| formula | space group | system | method | remark | calculated minimum direct band gap [eV] | measured |
|---|---|---|---|---|---|---|
| cubic SrTiO3 | Pm-3m | - | HSE06 hybrid DFT | - | 3.631 | smallest direct gap 3.75 eV (cubic perovskite, Γ-Γ) |
| NaYF4 | R-3m | at a pressure of 2.5 GPa | PBE0@PBE | - | 10.19 | - |
| MgSiN2 | P3m1 | in the unit cell of MgGeN2 | HSE06 hybrid DFT | - | 2.265 | MgSiN2 (Pna21): smallest direct gap 6.35 eV (film, optical transmittance) |
| SnGeSi2O8 | Cmm2 | uniaxial strain ε = +2.4% along [100] | RPBE+D3 | - | 2.400 | - |
| Pb3ZrTi2O9 | Pmm2 | -1% biaxial strain in the (001) plane | r2SCAN meta-GGA | - | 2.673 | - |
| ordered W0.5Mo0.5O3 | Pmm2 | uniaxial strain ε = -1.5% along [100] | DFT (PBE) | - | 0.791 | - |
| tetragonal HfO2 | - | +0.75% isotropic strain within the (001) plane | GW (G0W0 from LDA) | - | 6.466 | unstrained HfO2 (monoclinic, P21/c): smallest direct gap 5.61 eV (powder, 300 K, diffuse reflectance) |
| GeBi2Te4 | R-3m | -3% biaxial strain in the (0001) plane | HSE06 hybrid DFT | - | 1.109 | unstrained GeBi2Te4 (R-3m): band gap 0.2 eV |
| SnO2 | P6222 | - | DFT (PBE) | - | 1.854 | SnO2 (tetragonal, P42/mnm): band gap 3.6 eV |
| Mo2Se3Te | P3m1 | -3% biaxial strain in the (0001) plane | WC | - | 1.023 | Mo2Se3Te (alloy, P63/mmc): optical gap 1.42 eV (1 layer, photoluminescence peak) |
| Mg3HgSTe3 | P3m1 | - | DFT-LDA | - | 0.501 | - |
| low quartz (SiO2) | - | -1% isotropic strain within the (0001) plane | HSE06@PBE | - | 7.877 | unstrained SiO2 (P42/mnm): optical gap 8.75 eV (single crystal, 290 K, optical absorption threshold) |
| ordered W0.75Mo0.25S2 | P-6m2 | -1.5% isotropic strain within the (0001) plane | GFN1-xTB (tight binding) | - | 1.277 | W0.75Mo0.25S2 (alloy, P63/mmc): optical gap 1.9 eV (1 layer, reflectance contrast at room temperature) |
| RbKPtI6 | F-43m | uniaxial strain ε = -0.75% along [111] | DFT (PBEsol) | - | 0.221 | - |
| ordered MoS0.5Se1.5 | P-3m1 | +1.6% isotropic strain within the (0001) plane | DFT-LDA | - | 1.262 | - |
| InGa4AlN6 | Cm | - | HSE06@PBE | - | 2.936 | - |
| Sr2H2ClBr | P4mm | +1.6% uniaxial strain along [100] | DFT (PBEsol) | - | 3.666 | - |
| Li4C2PN3 | Amm2 | - | RPBE | - | 2.508 | - |
| Se5S | P1 | uniaxial strain ε = +2% along [001] | GW (G0W0 from PBE) | - | 1.992 | - |
| Ti2GeO2 | - | sheet | SCAN | doubtful: the gap is so narrow that the bands may be crossed or inverted | 0.472 | - |
| Al3AsSb2 | P3m1 | uniaxial strain ε = -1.5% along [11-20] | SCAN | - | 0.406 | - |
| SnSi2 | Cm | in the unit cell of GeSi2 | r2SCAN meta-GGA | doubtful: the gap is so narrow that the bands may be crossed or inverted | 0.886 | - |
| In2PAs | P-4m2 | +2% biaxial strain in the (001) plane | DFT (PBE) | doubtful: the gap is so narrow that the bands may be crossed or inverted | 0.118 | - |
| Bi2TiCrO8 | C2 | in the unit cell of Bi2TiMoO8 | DFT (PBE) | doubtful | 1.092 | - |